First-principles data

| crystal | space group | method | V/N [A^3/atom] | lab value |
|---|---|---|---|---|
| V5Mo7 | C2/m | r2SCAN | 14.6 | - |
| monoclinic La3 Ru1 Sn1 | Pm, monoclinic | r2SCAN | 30.6 | - |
| tetragonal At4 Rb3 Tl1 | I4/mmm, tetragonal | r2SCAN+rVV10 | 49.9 | - |
| tetragonal Ag1 Ba1 Ca1 Sr1 | P4mm, tetragonal | r2SCAN | 41.3 | - |
| rhombohedral Cr2 N1 Ru2 | R-3m, rhombohedral | r2SCAN | 11.2 | - |
| monoclinic Ac1 Rb2 Sm1 Te4 | P2/m, monoclinic | r2SCAN+rVV10 | 40.5 | - |
| orthorhombic Au1 Rh1 Ta2 | Pmmm, orthorhombic | r2SCAN | 16.3 | - |
| triclinic C20H28Cl2CoN8O12 | P-1, triclinic | r2SCAN+rVV10 | 9.6 | - |
| orthorhombic Rh2 V1 | Pnma, orthorhombic | r2SCAN | 13.6 | - |
| orthorhombic Cl4 Cs1 Cu1 Na2 | Cmcm, orthorhombic | r2SCAN+rVV10 | 24.9 | - |
| La2PdCu3 | Fmmm | r2SCAN | 21.1 | - |
| monoclinic B3 Na1 O7 Se1 | P2_1/c, monoclinic | r2SCAN | 12.7 | - |
| monoclinic Hf4 In1 Mn1 | C2/c, monoclinic | r2SCAN | 21.1 | - |
| tetragonal Mo1 Ta5 | P4/mmm, tetragonal | r2SCAN | 17.6 | - |
| Cd2Co3O8 | P-1 | r2SCAN+U | 10.8 | - |
| tetragonal Au1 Ge5 Y8 | I-4, tetragonal | r2SCAN | 24.8 | - |
| Au7In3 | P-3c1 | r2SCAN | 19.2 | Au7In3 (P-3): volume = 18.32 Å³/atom (diffraction) |
| orthorhombic Cu4 Pt3 Ti4 | Immm, orthorhombic | r2SCAN | 14.1 | - |
| tetragonal La3 Mg2 Zn1 | P4/mmm, tetragonal | r2SCAN | 29.7 | - |
| orthorhombic Cu1 H4 Li1 Rb2 | Fddd, orthorhombic | r2SCAN | 17.6 | - |
| tetragonal Si2 Te1 Ti5 | I4/mcm, tetragonal | r2SCAN | 16.3 | - |
| tetragonal I1 Na4 Sb1 | I4_1/amd, tetragonal | r2SCAN+rVV10 | 33.8 | - |
| orthorhombic Ge1 Rh6 Zn5 | Cmmm, orthorhombic | r2SCAN | 13.3 | - |
| tetragonal Al3 Ta1 Ti4 | P4/mmm, tetragonal | r2SCAN | 16.4 | - |